According to DFT-PBE, Cd3ZnSn2O8 (space group Pm) has a harmonic mean of the directional hole effective masses of 2.464 m₀. At the r2SCAN+rVV10 level, WMo₃Te₈ (space group Imm2, No. 44) (remark: doubtful) shows a harmonic mean of the directional hole effective masses of 1.318 m₀. At the DFT-r2SCAN level, Ni2InAlO5 (space group P63/mmc) shows a net magnetic moment μ of 0.00 Bohr magnetons per atom. According to PBE+U, MgCo₂Zn₇O₁₀ (space group P3m1, No. 156) has a formation energy of -1.80 eV atom⁻¹. According to WC, CdGeAs₂ (space group Aem2, No. 39) (remark: doubtful: it includes the strain energy of another functional's geometry) has a formation energy of -0.02 eV atom⁻¹. As measured, CdGeAs2 (I-42d) has a formation enthalpy of -64.8 kJ/mol. According to DFT-PBE, Pt₃Cu (space group Pmmm, No. 47) (+2.4% uniaxial strain parallel to [001]) has a lattice parameter a of 2.756 Å, a length of lattice vector b of 3.843 Å, a unit-cell edge length c of 5.615 Å, a crystallographic density Dx of 18.12 g/cm³, an average distance from each atom to its closest neighbor of 2.729 Å and a minimum distance from Pt to its nearest neighbors of 2.717 Å. According to DFT-PBEsol, Cd₅S₃Se₂ (space group R3m, No. 160) (pressurized to 2 GPa) has an average electron effective mass of 0.09 m₀. According to DFT-PBEsol, B3 AlP (remark: without LO-TO splitting) has a highest optical phonon frequency at Γ of 435 cm-1. Measurements on AlP (F-43m) find a zone-centre TO phonon of 439 cm⁻¹ (sphalerite, 298 K). According to DFT-PBEsol, Fe4Co3Pt (space group P4/mmm) (+2% biaxial strain in the (100) plane) has a V/N of 11.8 Å³/atom. According to LAK, GeBi₂Sb₂Te₇ (space group P3m1, No. 156) (-2.4% (0001) biaxial strain) (remark: doubtful: the gap is so narrow that the bands may be inverted) has a harmonic mean of the directional hole effective masses of 0.047 m₀. According to DFT-HSE06, antiperovskite Ca₃SnO ([001], [110] shear strain component = +2.25%) has a theoretical E_gap of 0.23 eV. According to rev-vdW-DF2, PbHfCO (space group P3m1, No. 156) has a crystallographic density Dx of 9.254 g/cm³, an average distance from each atom to its closest neighbor of 2.161 Å, a lattice parameter a of 3.675 Å, a unit-cell edge length c of 6.347 Å and a ⟨d⟩ from the Hf site to its 4 NNs of 2.147 Å. According to DFT-PBEsol, CaLaAlO₄ (space group I4mm, No. 107) has an elastic stiffness c13 of 125.5 GPa, an elastic stiffness c33 of 258.4 GPa, an elastic stiffness c44 of 97.81 GPa, a Hill-averaged Poisson ratio of 0.269, a longitudinal wave velocity of the polycrystalline aggregate of 7.350 km s⁻¹ and a polycrystalline shear wave velocity of 4.130 km s⁻¹. At the DFT-PBEsol level, Sr2VSnS6 (space group P-3m1) (at 4.5 GPa) shows an electronic density of states near the Fermi level (within about 0.2 eV) of 0.311 states/eV per atom, an electron spin polarization in an energy window around EF of 87.14 % and a largest local spin magnetic moment μ_spin of 1.021 Bohr magnetons. According to SevenNet-l3i5 (machine-learned potential), Ba₂TiTaO₆ (space group P4/mmm, No. 123) has an elastic stiffness c44 of 85.71 GPa, a Hill-averaged Poisson ratio of 0.257, a longitudinal wave velocity of the polycrystalline aggregate of 6.117 km s⁻¹, a polycrystalline shear wave velocity of 3.497 km s⁻¹ and a ΘD (elastic) of 482.9 K. At the MACE-MPA-0 (machine-learned potential) level, HfSnSi₂O₈ (space group I4̄m2, No. 119) ((001) biaxial strain, ε∥ = -3.6%, ε⊥ = 0) shows a strain energy of 44.56 meV per atom and a mean in-plane stress σ∥ (positive = tensile) of -20.24 GPa. According to DFT-r2SCAN, CaZnBiF (space group P6̄m2, No. 187) (pressurized to 6 GPa) has a theoretical minimum direct band gap of 1.500 eV. At the DFT-PBEsol level, TiSn₃S₈ (space group R3̄m, No. 166) shows a V/N of 22.2 Å³/atom. According to LDA (VWN), Nb₂Zr₂N₃ (space group I4/mmm, No. 139) (+2.4% uniaxial strain parallel to [110]) has a theoretical E_gap of 0.00 eV. At the DFT-HSE06 level, VFeP₂S₆ (space group C2, No. 5) ((001) biaxial strain, ε∥ = +2%, ε⊥ = 0) shows a theoretical E_gap of 2.34 eV. According to HSE06@PBE, hexagonal Na₃Sb (space group P6₃/mmc, No. 194) has a theoretical E_gap of 1.01 eV. In experiments on it, the band gap is 1.1 eV (hexagonal, n-type photocathode). According to GFN1-xTB (tight binding), Cu₂ClI (space group R3̄m, No. 166) has an incompressibility of 74 GPa. According to SevenNet-0 (machine-learned potential), HfZr₂TiO₈ (space group Cm, No. 8) has a formation energy of -3.33 eV atom⁻¹. According to DFT-PBEsol, SnCSi₂O₈ (space group Pm, No. 6) has a formation energy of -1.66 eV atom⁻¹. At the PET-MAD-S 1.6 (machine-learned potential) level, WRe₃S₄Te₄ (space group R3m, No. 160) shows a lowest zone-center optical phonon frequency (negative if imaginary) of 94.59 cm-1. According to DFT-PBEsol, CuZnS2 (space group P3m1) (+3% biaxial strain in the (0001) plane, other dimensions held) (remark: without LO-TO splitting) has a highest optical phonon frequency at Γ of 304 cm-1. According to Stillinger-Weber (force field), CdHg₃STe₃ (space group Pmm2, No. 25) (+2.25% uniaxial strain parallel to [100]) has a lowest zone-center optical phonon frequency (negative if imaginary) of 42.46 cm-1. According to PBE0@PBE, Ga₂AlN₃ (space group P3m1, No. 156) (33% unlike-species pairs, P3m1 ordering) has a theoretical minimum direct band gap of 4.422 eV. When Ga2AlN3 (alloy, P63mc) is measured, the band gap is 4.09 eV (film, photoluminescence peak). At the DFT-r2SCAN level, face-centered cubic Pm shows an electronic density of states near the Fermi level (within about 0.2 eV) of 1.323 states/eV per atom, a Fermi velocity averaged over the Fermi surface of 4.536 10⁵ m/s, a Voigt–Reuss–Hill shear modulus of 18.16 GPa, a Young's modulus (Voigt–Reuss–Hill average) of 46.41 GPa, an elastic stiffness c11 of 47.84 GPa and an elastic stiffness c12 of 28.32 GPa. At the DFT-PBEsol level, CoIrNi₂Si₈ (space group R3̄m, No. 166) (-2% uniaxial strain parallel to [0001]) shows a mean transverse strain ε_trans of 0.574 %. At the PET-OMat-S (machine-learned potential) level, BaZrP2O8 (space group P-3m1) shows a V/N of 15.6 Å³/atom. According to DFT-PBE, Rb₆BiAs (space group P4/mmm, No. 123) has a V/N of 44.0 Å³/atom.